monoclinic Mn$_2$GeCl$_6$ (C2/m, #12), 90° spiral spin structure; rVV10; largest spin moment on one atom: 4.340 μB; energy relative to the parallel start: -14.46 meV per Mn atom
CaMg5Se6 (C2/m), +1.6% biaxial strain in the (100) plane, other dimensions held; PET-MAD-S 1.6 (machine-learned potential); energy relative to the unstrained cell: 4.970 meV/atom; mean in-plane stress, positive in tension: 2.267 GPa
orthorhombic MnAsSiO (Pmma, #51); PET-OMat-S (machine-learned potential) (remark: not the ground state; doubtful: it relaxed to a cell whose proportions differ from the given one's by over 8%); lowest optical phonon at the zone centre (negative if imaginary): -185.3 cm⁻¹
triclinic C$_6$H$_{12}$N$_2$O$_8$ (P$\bar{1}$, #2), under 2 GPa; HSE06+D3; volume: 7.9 Å³/atom [observed: C6H12N2O8 (P-1) at ambient pressure: volume = 8.99 Å³/atom (120 K, diffraction)]
rhombohedral CB$_4$Cl$_6$O (R3m, #160), [0001], [11$\bar{2}$0] shear strain component = +1.5%; r²SCAN+D3(BJ) (remark: doubtful: two programs disagree under rVV10); electron effective mass: 2.29 m_e
orthorhombic Sn$_2$MgO$_3$ (Pmn2$_1$, #31), +2% (001) biaxial strain; GGA-PBEsol; volume: 18.9 Å³/atom
orthorhombic AgNa$_2$AsS$_4$ (Pmn2$_1$, #31); r²SCAN; volume: 24.8 Å³/atom
trigonal BaSr$_2$Ti$_3$O$_9$ (P$\bar{3}$m1, #164), [11$\bar{2}$0] axis strained uniaxially by +0.8%; r²SCAN; energy relative to the unstrained cell: 0.652 meV/atom; uniaxial stress, positive in tension: 2.381 GPa